Compound & Theory & Lattice constant a [Å] & Lattice constant c [Å] & Density [g/cm³] & Mean distance to the nearest neighbour [Å] & Shortest distance from Co to its first shell of neighbours [Å] & Longest distance from Co to its first shell of neighbours [Å] & expt. \\
\hline
hexagonal Co₂Ge & PBE & 4.000 & 5.006 & 9.121 & 2.374 & 2.309 & 2.627 & a = 3.914, c = 5.004 Å (X-ray diffraction), density = 8.91 g/cm³ (hexagonal, theoretical) \\